compound & symmetry & case & theory & result & expt. \\
\hline
Sn$_2$Si$_3$Ge$_5$ & I$\bar{4}$m2 & +2.4% biaxial strain in the (001) plane & DFT-PBEsol & direction-averaged in-plane stress σ$_{ip}$ (positive for tension) 2.584 GPa & - \\
MgZnO$_2$ & P$\bar{4}$m2 & +1% biaxial strain in the (001) plane & DFT-PBE & min. optical phonon freq. at Γ (imag. as negative) 186.1 cm^-1; average high-frequency dielectric constant 3.780 & - \\
Ca$_4$PI$_5$ & I4/mmm & - & PET-OMAD-S+D3(BJ) (machine-learned potential) & enthalpy of formation -1.73 eV atom⁻¹ & - \\
MgZn2O3 & C2/m & - & DFT-PBEsol & calculated energy gap 1.70 eV & MgZn2O3 (alloy, P63mc): band gap = 3.99 eV (film, optical transmission) \\
HgCd5Se2Te4 & P3m1 & on the lattice of HgZn5Se2Te4 & DFT-PBEsol & mean nearest-neighbor separation 2.578 Å; Cd-site bond length averaged over the 4 nearest neighbours 2.613 Å & - \\
Ge$_{13}$Si$_3$ & Cm & -1% uniaxial strain along [010] & DFT-PBE & distance from silicon to the furthest atom in its first coordination sphere 2.458 Å; mean lateral strain ε$_{lat}$ 0.179 % & - \\
Si$_2$CGe & P3m1 & -0.8% biaxial strain in the (11-20) plane & GFN1-xTB (tight binding) & average volume per atom 16.4 Å^3/atom & - \\
WHfSi$_2$ & Pmc2$_1$ & - & DFT (r2SCAN) & average volume per atom 15.4 Å^3/atom & - \\
O2-LiCoO2 & P63mc & -1.5% biaxial strain in the (0001) plane & DFT-PBEsol & unit-cell edge length a 2.759 Å; lattice parameter c 9.459 Å; mass density 5.211 g cm⁻³; mean nearest-neighbor separation 1.932 Å; shortest Co–X distance (X in the first shell) 1.896 Å; distance from cobalt to the furthest atom in its first coordination sphere 1.897 Å & unstrained LiCoO2 (O2, P63mc): a = 2.806, c = 9.52 Å; unstrained LiCoO2 (layered rhombohedral, R-3m): density = 5.05 g/cm³ \\
TaVSe5 & I4mm & - & DFT-PBEsol & average volume per atom 36.2 Å^3/atom & - \\
Hg$_2$AuBi & F$\bar{4}$3m & at 6 GPa & r2SCAN+rVV10 & density of electronic states g(E) within roughly 0.2 eV on either side of the Fermi level 0.456 states/eV per atom; Fermi velocity averaged over the Fermi surface 8.647 10⁵ m/s & - \\
Fe$_3$Co$_2$Ni & Cmmm & - & DFT-PBE & density of electronic states g(E) within roughly 0.2 eV on either side of the Fermi level 0.993 states/eV per atom; spin polarization near E$_F$ -72.65 %; largest single-site spin moment (m$_{max}$) 2.751 Bohr magnetons & - \\
Hf3ZrTi2N6 & P-1 & - & PET-OMat-S (machine-learned potential) & enthalpy of formation -1.78 eV atom⁻¹ & - \\
MgSn5O6 & Pm & at 5 GPa & TPSS & average electron effective mass 0.48 mₑ & - \\
YAlN2 & P4/mmm & - & DFT-PBEsol & elastic stiffness c13 101.7 GPa; elastic stiffness c33 364.2 GPa; elastic stiffness c44 147.3 GPa & - \\
stannous oxide (SnO) & Pmn2$_1$ & - & rVV10 & average volume per atom 19.7 Å^3/atom & SnO (P4/nmm): volume = 17.48 Å³/atom (diffraction) \\